Computed values

crystal  space group  case  experimental value  theory  average volume per atom [Å³/atom]
ordered Rb0.25K0.5Na0.25Br  P2/m, #10  +1.5% equibiaxial strain in (001)  -  MACE-MPA-0 (machine-learned potential)  37.1
LuAP  R3c, #161  -  -  r2SCAN+D3(BJ)-ATM  9.9
Ga2CdZr  P4/mmm, #123  external pressure of 1.5 GPa  -  r2SCAN meta-GGA  18.0
SnSbAs2  Cm, #8  -  -  SG4  23.6
Ta3NbCN3  Pm  -  -  r2SCAN meta-GGA  10.9
In4N2PAs  I-4, #82  -1.5% equibiaxial strain in (001)  -  PET-OMAD-S (machine-learned potential)  20.1
rutile germanium dioxide  -  -1% equibiaxial strain in (110)  unstrained GeO2 (P42/mnm): volume 9.23 Å³/atom (diffraction)  DFT (PBEsol)  9.3
IrNiMg2  Fm-3m, #225  -  -  r2SCAN meta-GGA  14.2
B3PAsSb  Cm  -  -  PET-OMat-S (machine-learned potential)  14.5
ZrAg2Cs2S3Se  P1, #1  -  -  optB88-vdW  30.5
ordered Mg0.5Cd0.25Zn0.25Te  P-4m2, #115  external pressure of 1.5 GPa  -  DFT (PBEsol)  31.1
TaTi5Sb2  P-4m2, #115  -  -  rev-vdW-DF2  17.9
zinc-blende InSb  F-43m  at 1 GPa  InSb (F-43m) at ambient pressure: volume 33.98 Å³/atom (diffraction)  PET-OMAD-S+D3(BJ) (machine-learned potential)  32.6
W3Mo2Ta  P4/mmm, #123  -  -  SCAN  15.8
9R-barium ruthenate  -  -3.6% axial strain in the [11-20] direction  unstrained BaRuO3 (R-3m): volume 13.78 Å³/atom (diffraction)  DFT (PBEsol)  13.2
ordered Ta0.5Nb0.5Al3  P4/mmm, #123  -  -  BEEF-vdW  16.9
chalcopyrite copper gallium telluride  -  +3% axial strain in the [100] direction  -  DFT (PBEsol)  27.0
K2Fr2OBrCl  I4mm, #107  -  -  rSCAN  35.6
ordered RuGa0.5Al0.5  Fm-3m, #225  -  -  SOGGA  13.2
Ta4Ti  R-3m, #166  -3.6% equibiaxial strain in (0001)  -  mBEEF  16.6
HgAu2GeTe4  I-42m, #121  -0.5% axial strain in the [100] direction  -  HSE06 hybrid DFT  31.5
ordered PbS0.8Se0.2  R3m, #160  -  -  DFT (PBEsol)  28.0
ordered Sc0.75Al0.25N  I4/mmm, #139  -1% equibiaxial strain in (001)  -  DFT (PBEsol)  10.4
InSc3Cd2O8  R-3m, #166  -  -  SevenNet-0 (machine-learned potential)  13.7